{"compound": "NaVSi2O6 pyroxene", "method": "rev-vdW-DF2", "lattice constant a [Å]": 9.749, "lattice constant b [Å]": 8.739, "lattice constant c [Å]": 5.273, "cell angle β [degrees]": 106.81, "experimental value": "a = 9.634, b = 8.741, c = 5.296 Å (on the paper's own axes)"}
{"compound": "Pd2Ga", "space_group": "Pnma", "method": "B3LYP", "lattice constant a [Å]": 5.820, "lattice constant b [Å]": 4.077, "lattice constant c [Å]": 7.878, "experimental value": "a = 5.483, b = 4.056, c = 7.786 Å (295 K, diffraction, on the paper's own axes)"}
{"compound": "CdSb", "space_group": "Pbca", "method": "r2SCAN+rVV10", "lattice constant a [Å]": 6.495, "lattice constant b [Å]": 8.283, "lattice constant c [Å]": 8.573, "experimental value": "a = 6.47 Å (300 K, on the paper's own axes)"}
{"compound": "Cs2Hg3I8", "space_group": "Cm", "method": "optB88-vdW", "lattice constant a [Å]": 7.411, "lattice constant b [Å]": 22.026, "lattice constant c [Å]": 7.694, "cell angle β [degrees]": 110.65}
{"compound": "Tl2Te3", "space_group": "Cc", "method": "rVV10", "lattice constant a [Å]": 12.123, "lattice constant b [Å]": 6.873, "lattice constant c [Å]": 10.452, "cell angle β [degrees]": 122.55}
{"compound": "BSb", "space_group": "F-43m", "method": "vdW-DF2", "lattice constant a [Å]": 5.387}
{"compound": "cubic RbCaF3", "method": "r2SCAN+D4", "lattice constant a [Å]": 4.442, "experimental value": "a = 4.45 Å (cubic perovskite)"}
{"compound": "hexagonal Ni2P", "method": "rev-vdW-DF2", "lattice constant a [Å]": 5.858, "lattice constant c [Å]": 3.356, "experimental value": "a = 5.857 Å (Fe2P type, XRD)"}